Calculated properties

PtIrGeSi [Pmn21] / DFT (LDA) / formation enthalpy: -0.6 eV/atom
low quartz (SiO₂) / DFT (PBEsol) / formation enthalpy: -2.7 eV/atom; vs observed: formation enthalpy = -910.6 kJ/mol (298.15 K, CODATA key value)
trigonal Al₃AsSb₂ [P3m1] / LAK (remark: doubtful: it includes the strain energy of another functional's geometry) / formation enthalpy: -0.3 eV/atom
zinc-blende AlP [F-43m] / LAK / formation enthalpy: -0.8 eV/atom; vs observed: formation enthalpy = -166.5 kJ/mol (single crystal, 298 K)
VNbC2 [P4/mmm] / DFT (r2SCAN) (remark: doubtful: it includes the strain energy of another functional's geometry) / formation enthalpy: -0.6 eV/atom
orthorhombic NaFeMnO₄ [Imma] / DFT (PBE) (remark: not the ground state) / formation enthalpy: -1.5 eV/atom
tetragonal ordered Hf₀.₂₅Zr₀.₇₅O₂ [P-4m2] / PW91 / formation enthalpy: -3.5 eV/atom
Ir3PtNiSi5 [P4mm] / PET-OMat-S (machine-learned potential) / formation enthalpy: -0.3 eV/atom